Task: estimate the rev-vdW-DF2 result for orthorhombic BrCl [#63].
Answer: mean atomic volume 28.6 Å^3/atom

Task: estimate the r2SCAN result for tetragonal Li$_{2}$NiH$_{2}$ [#139].
Answer: mean atomic volume 8.4 Å^3/atom

Task: estimate the r2SCAN result for tetragonal BaPd$_{2}$Zn$_{2}$ [#139].
Answer: mean atomic volume 21.2 Å^3/atom

Q: What does HSE06 give for orthorhombic Cs$_{2}$CdO$_{2}$ [#72]?
A: The mean atomic volume is 24.3 Å^3/atom.

Q: What does r²SCAN+rVV10 give for trigonal In$_{3}$AsSe$_{3}$ [#156]?
A: The mean atomic volume is 27.6 Å^3/atom.

Q: What does r2SCAN give for CaP2O6 [P43212] (no spin)?
A: The mean atomic volume is 14.4 Å^3/atom.
As measured, CaP2O6 (Cc) has a volume of 13.07 Å³/atom (296 K, diffraction).

Task: estimate the r2SCAN result for orthorhombic MgHgCd [#62].
Answer: mean atomic volume 21.3 Å^3/atom

Task: estimate the PBEsol result for cubic ThRh$_{3}$ [#221].
Answer: mean atomic volume 16.8 Å^3/atom
In the lab, it shows a volume of 17.73 Å³/atom (diffraction).

Task: estimate the rev-vdW-DF2 result for tetragonal TiGePo [#129].
Answer: mean atomic volume 22.4 Å^3/atom

Task: estimate the r2SCAN result for monoclinic Ba$_{2}$ZnTeO$_{6}$ [#12].
Answer: mean atomic volume 14.1 Å^3/atom

Q: What does r²SCAN+rVV10 give for Cs2LiCoBr6 [P-3m1]?
A: The mean atomic volume is 29.5 Å^3/atom.

Q: What does r2SCAN give for tetragonal Hf$_{3}$Ge$_{2}$ [#127]?
A: The mean atomic volume is 18.7 Å^3/atom.

Q: What does rev-vdW-DF2 give for cubic GeCl$_{4}$ [#215]?
A: The mean atomic volume is 29.7 Å^3/atom.
As measured, GeCl4 (P21/c) has a volume of 29.76 Å³/atom (193 K, diffraction).

Task: estimate the r²SCAN+rVV10 result for tetragonal ThSb$_{2}$N [#139].
Answer: mean atomic volume 27.1 Å^3/atom

Q: What does r2SCAN give for rock-salt LuTe [#225]?
A: The mean atomic volume is 27.3 Å^3/atom.
In the lab, it shows a volume of 26.48 Å³/atom (diffraction).

Task: estimate the PBEsol result for rhombohedral Li$_{2}$Y$_{2}$S$_{3}$ [#166].
Answer: mean atomic volume 18.1 Å^3/atom